Calculated properties

Crystal; Symmetry; System; Theory; Remark; Result; observed
CoNi; R-3m, no. 166; (10-10)-oriented surface, film thickness 5.6 Å; DFT (PBEsol); -; magnetization M 1.25 μB/atom; -
MoAg; P21/m, no. 11; substitutional titanium impurity at the molybdenum site, 1 in every 16 substituted; DFT (PBEsol); -; substitution energy -0.76 eV; -
Sr2MoRuO6; I4/m, no. 87; -; DFT (PBE); -; lowest zone-center optical phonon frequency (negative if imaginary) -33.74 cm^-1; -
SnSeS; -; thin film exposing the (110) face, thickness ≈ 8 Å, indexed as {100} in the underlying cubic cell; r2SCAN meta-GGA; -; VBM depth below vacuum 6.02 eV; -
ordered In0.5Al0.5N; R-3m, no. 166; substitutional tin impurity at the indium site, x_Sn = 14.3%; r2SCAN meta-GGA; -; "a-axis lattice constant 3.086 Å; c-axis lattice parameter 15.38 Å; mean dopant-site bond length (CN = 6) 2.306 Å; ΔV_atom/V_atom 1.287 %"; -
Ba4Hf2Zr2S11O; I4/mmm, no. 139; -; DFT-LDA; doubtful: it includes the strain energy of another functional's geometry; ΔE_mix vs. P4/mmm Ba2HfZrO6 and P4/mmm Ba2HfZrS6 14.85 meV per atom; -
ordered Si0.5Ge0.25Sn0.25; P3m1, no. 156; substitutional phosphorus impurity at the germanium site, 1 in every 9 substituted; DFT (PBE); -; average DOS within approximately ±0.4 eV of the Fermi level 0.159 states/eV per atom; -
LiNS3; R-3c; -; DFT-LDA; -; "crystal density 2.541 g cm⁻³; ⟨d_NN⟩ 1.823 Å; a-axis lattice constant 5.796 Å; c-axis lattice parameter 15.79 Å; mean nearest-neighbor distance d_NN(S) 1.663 Å"; -
SnPS3; R-3; sheet, 2 layers; r2SCAN+rVV10; -; "⟨d_NN⟩ 2.201 Å; thickness between the outermost atoms 9.766 Å; avg. interlayer spacing 6.436 Å"; -
ordered InTe0.25Se0.5S0.25; P3m1, no. 156; substitutional phosphorus impurity at the sulfur site, 1 in every 4 substituted; PBE+D3(BJ); doubtful: the moment doesn't fit the electron count, so bands are partly filled on this k-mesh; "total magnetization of the cell 0.708 μ_B; maximum spin magnetic moment on a single atom 0.091 μ_B"; -
ordered Mg0.5Zn0.5Se; P3m1, no. 156; (11-20)-oriented surface, film thickness 8.2 Å; DFT-LDA; -; calculated minimum vertical band gap 2.296 eV; -
cubic lanthanum oxyfluoride; F-43m, no. 216; (110)-oriented surface, film thickness 10.2 Å; DFT (PBEsol); -; VBM depth below vacuum 4.79 eV; -
Hg2AsI; R3m, no. 160; -; PBEsol+D3; -; average DOS within approximately ±0.4 eV of the Fermi level 0.108 states/eV per atom; -
Ni2TlS2; I4/mmm, no. 139; (101)-oriented surface, film thickness 3.6 Å; DFT (PBEsol); -; average DOS within approximately ±0.2 eV of the Fermi level 0.649 states/eV per atom; -
ordered Cd0.5Hg0.5S0.5Te0.5; R3m, no. 160; substitutional copper impurity at the cadmium site, 1 in every 7 substituted; MACE-MPA-0 (machine-learned potential); -; substitution energy 0.78 eV; -
manganese disulfide (MnS2); P-1, no. 2; -; r2SCAN meta-GGA; doubtful; electron effective mass m* 4.45 mₑ; -
AlInGa6P4As4; P1; -; HSE03; -; calculated band gap 1.78 eV; -
B2 ScAg; -; (110)-oriented surface, film thickness 9.6 Å; PW91; -; average DOS within approximately ±0.2 eV of the Fermi level 1.091 states/eV per atom; -
LaSn2Pb; P4/mmm, no. 123; -; DFT (PBE); -; "crystal density 8.373 g cm⁻³; ⟨d_NN⟩ 3.444 Å; a-axis lattice constant 4.877 Å; c-axis lattice parameter 4.865 Å; mean bond length at the Sn site for 12-fold coordination 3.446 Å; mean bond length at the Pb site for 12-fold coordination 3.446 Å"; -
C40 niobium disilicide; P6422, no. 181; -; r2SCAN meta-GGA; -; formation energy per atom -0.53 eV/atom; formation enthalpy = -161.1 kJ/mol (powder, 298 K, direct synthesis calorimetry)
ordered Sc0.6In0.4N; C2/m, no. 12; (100)-oriented surface, film thickness 14.0 Å; PET-OMat-S (machine-learned potential); -; surface energy γ 2.11 J/m2; -
ordered PdGe0.5Si0.5; Pmn21, no. 31; (100)-oriented surface, film thickness 3.5 Å; WC; -; work function φ 4.73 eV; -
PbFCl-type SrFCl; -; substitutional bromine impurity at the chlorine site, 1 in every 8 substituted; HSE06@PBE; -; "calculated widest DOS gap near the Fermi level E_F 7.147 eV; calculated electronic gap between occupied and empty levels 7.147 eV"; -
tin(II) telluride (SnTe); I4/mmm, no. 139; substitutional lead impurity at the tin site, biaxial ε_∥ = +1% on (001), doping level 1/16; DFT (PBEsol); -; "a-axis lattice constant 4.485 Å; c-axis lattice parameter 6.287 Å; mean dopant-site bond length (CN = 6) 3.198 Å; ΔV_atom/V_atom 0.271 %"; -